Computed values

DFT-LDA predicts that hexagonal tungsten hafnium sulfide (WHf3S8) (space group P-6m2) (remark: doubtful: it includes the strain energy of another functional's geometry) has a formation energy of -1.3 eV per atom. PET-OMAD-S (machine-learned potential) predicts that tetragonal magnesium silver aluminum selenide (Mg2AgAlSe4) (space group I-42m) has a bulk modulus of 52 GPa. DFT-LDA predicts that RbZnP (space group P4/nmm) has a formation energy of -0.4 eV per atom. r2SCAN+D3(BJ) predicts that monoclinic aluminum indium gallium oxide (AlInGa2O6) (space group Cm) has a mean distance from In to its 6 nearest neighbours of 2.157 Å and a mean distance from Al to its 6 nearest neighbours of 1.963 Å. r²SCAN predicts that cubic K2SiH6 (space group Fm-3m) has a bulk modulus of 21 GPa. GGA-PBEsol gives rhombohedral intermetallic CaZnAl2 (space group R-3m) (remark: without LO-TO splitting) a highest zone-center phonon of 281 cm⁻¹. GGA-PBEsol predicts that tetragonal Pd2GeSi (space group P4mm) (remark: doubtful) has a mean Fermi velocity of 7.077 10⁵ m/s. GGA-PBEsol gives orthorhombic Ga2SSe2 (space group Imm2) an elastic Debye temperature of 245.9 K. DFT-LDA predicts that trigonal GaPbIO6 (space group P312) ((0001) in-plane biaxial strain of +0.5%) has a calculated smallest direct gap of 2.025 eV. OFR2 gives TiS (space group P63/mmc) a volume of 15 Å³ per atom. As measured, it has a volume of 15.18 Å³/atom (diffraction). r2SCANh predicts that Mg2Hg2Se3Te (space group R3m) (-1% biaxial strain in the (11-20) plane) has a calculated band gap of 0.8 eV. AK13 predicts that rhombohedral ZrGe2N4 (space group R3m) has a calculated band gap of 1.4 eV. r²SCAN gives tetragonal intermetallic W2Ni (space group I4/mcm) a formation energy of 0.1 eV per atom. MS1 gives tetragonal intermetallic Au2TiAl (space group P4/mmm) a density of states within about 0.2 eV of the Fermi level of 0.468 states/eV per atom, a spin polarisation near the Fermi level of 15.62 % and a largest spin moment on one atom of 0.809 μB. PET-MAD-S 1.6 (machine-learned potential) gives rhombohedral In7P6As (space group R3m) a lowest optical phonon at the zone centre (negative if imaginary) of 28.10 cm⁻¹, a mean lattice thermal conductivity at 300 K of 33.96 W/(m K), a lattice thermal conductivity across the c axis at 300 K of 35.46 W/(m K), a lattice thermal conductivity along the c axis at 300 K of 30.95 W/(m K) and a mean lattice thermal conductivity at 300 K with a single isotope of each element of 34.09 W/(m K). evGW0@r2SCAN gives monoclinic MgZn3S2Te2 (space group C2) a calculated smallest direct gap of 3.069 eV. HISS+SOC predicts that monoclinic copper lead arsenide (CuPb2As3) (space group Cc) has a density of states within about 0.4 eV of the Fermi level of 0.095 states/eV per atom. MACE-MPA-0 (machine-learned potential) gives tetragonal lithium beryllium tin telluride (Li2BeSnTe4) (space group I-4) a formation energy of -0.6 eV per atom. PET-OMat-S (machine-learned potential) gives KLi2As (space group Pmmn) a formation energy of -0.6 eV per atom. HSE gives tetragonal intermetallic PtAl4Ga (space group P4/mmm) a calculated band gap of 0.0 eV. HSE gives CsK2As (space group Fm-3m) a formation energy of -0.3 eV per atom. LC-ωPBE predicts that Ba2LaFeO6 (space group Fm-3m) (on the lattice of Ba2ScFeO6) has a largest spin moment on one atom of 2.497 μB. HSE predicts that orthorhombic strontium magnesium gold silicide (SrMgAuSi2) (space group F222) has a calculated band gap of 0.0 eV. HSE gives hexagonal tantalum titanium nitride (Ta2TiN3) (space group P-62c) (remark: doubtful: it includes the strain energy of another functional's geometry) a formation energy of -1.4 eV per atom.